First-principles data

Within GFN1-xTB (tight binding), PbSi₅N₈ (space group R3̄m) ((0001) biaxial strain, ε = +1.5%) is found to have an average volume per atom of 10.0 Å³/atom. BiMgK (space group P4/nmm) was studied in r2SCAN meta-GGA, where its a equals 4.900 Å, its unit cell dimension c equals 8.409 Å, its calculated density equals 4.480 g/cc and its mean nearest-neighbour (NN) spacing equals 3.220 Å. Experiment gives it a = 4.881, c = 8.377 Å (295 K, powder X-ray diffraction). NbAlLiP₃ (space group Ama2) was studied in PET-MAD-S 1.6 (machine-learned potential) (remark: doubtful: it relaxed to a cell whose proportions differ from the given one's by over 8%), where its average volume per atom equals 20.0 Å³/atom. Within GGA-PBE, VTaSe₅ (space group I4mm) is found to have a formation energy per atom of -0.24 eV atom⁻¹.